Calculated properties

Crystal	Space group	Case	Functional	Result	experiment
tetragonal Ba2 O4 Ta1	I4/mmm	uniaxial strain ∥ [001]: +1.6%	DFT (LDA)	DOS near EF (about ±0.2 eV) 0.326 states/eV per atom	-
monoclinic Al2 Ga3 N2 Sb3	Cm	-	DFT-r2SCAN	volumetric mass density 5.415 g/cm³; average nearest-neighbor distance ⟨dNN⟩ 2.174 angstrom; cell parameter a 20.06 angstrom; length of lattice vector b 3.814 angstrom; lattice parameter c 5.465 angstrom; β (conventional cell) 105.7 degrees	-
trigonal Cr1 O6 Rb1 Te1	P312	at 5 GPa	mBJ	maximum site-projected spin moment 0.900 μ_B	-
tetragonal Ag2 Au5 Fe1	I4/mmm	-	SevenNet-0 (machine-learned potential)	heat of formation 0.06 eV/atom	-
hexagonal Hf6 Pb2 Rh1	P-62m	uniaxial strain ∥ [0001]: +1%	DFT-r2SCAN	cell parameter a 7.981 angstrom; lattice parameter c 3.525 angstrom; volumetric mass density 13.56 g/cm³; average nearest-neighbor distance ⟨dNN⟩ 2.856 angstrom; distance from hafnium to the closest atom in its first coordination shell 2.640 angstrom; longest Hf–X distance (X = first-shell neighbor) 3.525 angstrom	-
tetragonal N4 U1 W1	P4/mmm	biaxially strained by +1% in the (001) plane	DFT-r2SCAN	atomic volume 11.1 Å³ per atom	-
tetragonal Al1 Cd3 Pd4	I4/mmm	-	DFT-r2SCAN	DOS near EF (about ±0.2 eV) 0.363 states/eV per atom	-
rhombohedral Al1 In5 N4 P2	R3	-	PET-OMAD-S (machine-learned potential)	lowest optical-branch frequency at the BZ center (negative for an imaginary mode) 68.01 1/cm	-
Hf5Ga6	Cmmm	-	DFT-r2SCAN	atomic volume 18.1 Å³ per atom	-
orthorhombic Co2 S1	Cmcm	at 8 GPa	r2SCAN+D3(BJ)	longest S–X distance (X = first-shell neighbor) 2.139 angstrom; relative volume change -8.693 %	-
monoclinic Ca5 Cd1	C2/m	-	DFT-r2SCAN	heat of formation -0.10 eV/atom	-
tetragonal Ba2 Mn1 O6 Te1	P4/mmm	P4/mmm-type order, 33% pairs of dissimilar atoms	DFT-PBEsol	DOS near EF (about ±0.4 eV) 0.122 states/eV per atom; DOS spin polarization near EF 41.68 %; maximum site-projected spin moment 3.072 μ_B; ΔE vs. Fm-3m order 7.608 meV atom⁻¹	Ba2 Mn1 O6 Te1 (Fm-3m): ordered moment = 4.34 μB (for Mn, 2.1 K, neutron powder diffraction)